LiSeAsS [Cm], (010) surface, 13.2 Å film by PET-OMat-S+D3(BJ) (machine-learned potential) -> surface energy σ 0.43 J/m2
CaMg5P4(11-20) surface [No. 164], 4.2 Å thick by PET-MAD-S 1.6+D3(BJ) (machine-learned potential) -> surface energy σ 1.05 J/m2
La2AuGe [No. 225] by r2SCAN+SOC (remark: doubtful: it includes the strain energy of another functional's geometry) -> enthalpy of formation -0.83 eV per atom
BaRu2O8(110) surface [No. 12], 9.4 Å thick by LDA (remark: doubtful: it includes the strain energy of another functional's geometry) -> surface energy σ 0.23 J/m2
PtNi2Cu3(11-20) surface [No. 187], 7.7 Å thick by PBEsol -> magnetic moment per atom 0.12 μ_B/atom
NbMo3 [R-3m], (0001) surface, 3.7 Å film by r2SCAN -> D(E) averaged from about 0.2 eV below to about 0.2 eV above EF 0.862 states/eV per atom
Hg2ZnTe3 [Cc] by HSE06 -> atomic volume 33.0 Å3/atom
La3Rh2In3(010) surface [No. 12], 9.6 Å thick by HSEsol -> work function 3.48 eV
Al3PAsSb [C222], neutral P-on-As antisite, 72-atom cell, from the pure elements by r2SCAN+rVV10 (remark: doubtful: it includes the strain energy of another functional's geometry) -> defect formation energy -0.13 eV
Co3CuN [No. 221], neutral Cu vacancy (VCu), simulation box of 35 atoms by r2SCAN -> D(E) averaged from about 0.4 eV below to about 0.4 eV above EF 0.488 states/eV per atom, spin polarisation near the Fermi level -63.87 %, total spin moment per cell 35.49 μ_B, largest local magnetic moment (spin contribution) 1.693 μ_B
Mg2HgSe3(010) surface [No. 9], 6.4 Å thick by PBEsol -> electron affinity (EA) 4.03 eV
stannite Cu2CdSnS4 [I-42m], Te substituting for Sn, 1 in 4 by r2SCAN -> substitution energy E_sub 2.50 eV
Ga8Al3(100) surface [No. 12], 8.5 Å thick by r2SCAN (remark: doubtful: the cells may differ in a second way, such as a distortion that only some of them made, so their differences needn't come from the stated change) -> D(E) averaged from about 0.2 eV below to about 0.2 eV above EF 0.312 states/eV per atom
CaCoGa4(001) surface [No. 51], 20.3 Å thick by SG4 (remark: doubtful: it includes the strain energy of another functional's geometry) -> surface energy σ 1.09 J/m2
KAuSe2 [No. 127] by HSE06 -> atomic volume 28.7 Å3/atom; vs measured: volume = 27.16 Å³/atom (diffraction)
6H-Ba3SrTa2O9, neutral antisite Sr on the Ta sublattice (SrTa), pure-element reservoirs, 30-atom supercell by LDA (remark: doubtful: it includes the strain energy of another functional's geometry) -> defect formation energy 8.93 eV
CaTi2Ga4 [I4/mmm], (100) surface, 3.4 Å film by LDA (remark: doubtful: it includes the strain energy of another functional's geometry) -> surface energy σ 1.69 J/m2
Cu4InSb [No. 216], neutral antisite Cu on the In sublattice (CuIn), simulation box of 24 atoms by r2SCAN -> computed energy separation between the highest filled and lowest empty states 0.000 eV
scheelite-type BaWO4(001) surface [No. 88], 9.4 Å thick by PBEsol -> computed minimum direct energy gap 4.594 eV
CaZnGa3, slab model of the (100) surface, around 8 Å in thickness by PBEsol -> work function 4.03 eV
ThPtIn [No. 189], neutral antisite Th on the In sublattice (ThIn), pure-element reservoirs, 27-atom supercell by PBEsol -> defect formation energy 1.47 eV
Zr3RhCo2Ga3(10-10) surface [No. 189], 18.0 Å thick by PBEsol -> surface energy σ 2.28 J/m2
CoPtNi3Al5 [No. 99], neutral antisite Co on the Al sublattice (CoAl) (site 5 of 5), pure-element reservoirs, 40-atom supercell by r2SCAN -> defect formation energy 1.36 eV
Sc2PtPdGa4, slab model of the (010) surface, ~8 Å thick, indexed on the ordered crystal's axes by HISS -> computed band gap Eg 0.00 eV